Computed values

- C10H24Cu2N4O8 (P-1): PBEsol+U+SOC (remark: not the ground state) maximum local spin moment 0.664 Bohr magnetons, max. abs. orbital moment on a single atom 0.076 Bohr magnetons
- C12H10CuN12 (P-1): DFT-LDA maximum local spin moment 0.553 Bohr magnetons
- Mn2PbF6 (P-31m), FM: r²SCAN maximum local spin moment 4.608 Bohr magnetons
- Ni3Pd2PtCr4 (P4mm): BLYP (remark: not the ground state; doubtful) maximum local spin moment 0.490 Bohr magnetons
- Cu3SrGe4O12 (Im-3): DFT-LDA maximum local spin moment 0.590 Bohr magnetons
- VMn3Ag3Te8 (R-3m): HSE maximum local spin moment 4.158 Bohr magnetons
- In2HoO4Cl (P4/mmm), keeping the HoBi2O4Cl lattice: HSE maximum local spin moment 3.962 Bohr magnetons
- VBiSe4 (C2/m), keeping the BiTaSe4 lattice: HSE06+D3(BJ) maximum local spin moment 1.708 Bohr magnetons
- CoPb2TeO6 (R-3): TASK maximum local spin moment 2.699 Bohr magnetons; vs lab value: CoPb2TeO6 (monoclinic ordered double perovskite, P21/c): ordered moment 2.43 μB (for Co, 5 K, neutron powder diffraction)
- Ni2HgO4 (Fd-3m): PBE+U maximum local spin moment 1.500 Bohr magnetons
- CuBa2F6 (I4/mmm): HSE maximum local spin moment 0.829 Bohr magnetons
- NdOI (P4/nmm): rVV10 maximum local spin moment 2.876 Bohr magnetons, DOS within ~0.2 eV of E_F 1.483 states/eV per atom, spin polarisation of the electronic states near the Fermi level 100 %
- rhenium oxytetrafluoride (ReOF4) (C2/c): r²SCAN maximum local spin moment 0.439 Bohr magnetons
- SmHO2 (P21/m): HSE maximum local spin moment 4.896 Bohr magnetons
- HgMn4O5 (I4/m): HSE maximum local spin moment 4.514 Bohr magnetons
- AlCoY3S7 (P63): HLE16 maximum local spin moment 2.221 Bohr magnetons
- FeLuNO (P4/mmm), spin spiral with a rotation angle of 90°: HSE maximum local spin moment 3.442 Bohr magnetons
- AlPtV (P63/mmc), FM: optPBE-vdW (remark: doubtful) maximum local spin moment 0.344 Bohr magnetons
- CrCs2ClBr5 (I4mm), FM: HSE maximum local spin moment 2.339 Bohr magnetons
- BiRuCa2O6 (C2/m): HSE12 maximum local spin moment 2.246 Bohr magnetons
- AlFeCu2O4 (P312): GAM maximum local spin moment 3.998 Bohr magnetons
- CrKRb2I6 (P-3m1): GGA-PBEsol maximum local spin moment 2.987 Bohr magnetons
- VBiF6 (R-3): LDA+U maximum local spin moment 1.835 Bohr magnetons
- Mg2CoCu3O6 (Pm), spins up-up-down: HSE (remark: doubtful: the run may have ended in a false, metastable or unconverged electronic or spin state) maximum local spin moment 2.595 Bohr magnetons
- CrCuSrS3 (Cmcm), ++− spin pattern: GGA-PBEsol maximum local spin moment 2.831 Bohr magnetons, ΔE relative to the FM-initialised state 13.82 meV per Cr atom
- CrSO4 (C2/c): PBEsol+SOC maximum local spin moment 3.624 Bohr magnetons, max. abs. orbital moment on a single atom 0.035 Bohr magnetons
- FeLaSrBaO6 (F-43m): PBEsol+SOC (remark: not the ground state) maximum local spin moment 2.385 Bohr magnetons, max. abs. orbital moment on a single atom 0.006 Bohr magnetons
- GaCrInF6 (C2): rMS-RPBEl maximum local spin moment 3.762 Bohr magnetons
- MnScCl5 (C2/c), parallel (FM) spin order: r²SCAN maximum local spin moment 4.274 Bohr magnetons
- Sr2OsBiO6 (R-3), on the lattice of Ba2OsBiO6: DFT-LDA maximum local spin moment 1.534 Bohr magnetons
- InMnAgTe3 (Cm), parallel (FM) spin order: DFT-LDA maximum local spin moment 4.037 Bohr magnetons
- neptunium trichloride (NpCl3) (P63/m), +1.5% [0001] uniaxial strain, lateral dimensions fixed: GGA-PBEsol maximum local spin moment 3.935 Bohr magnetons, energy relative to the unstrained structure 0.893 meV/atom, σ_uniaxial (tensile > 0) 1.011 GPa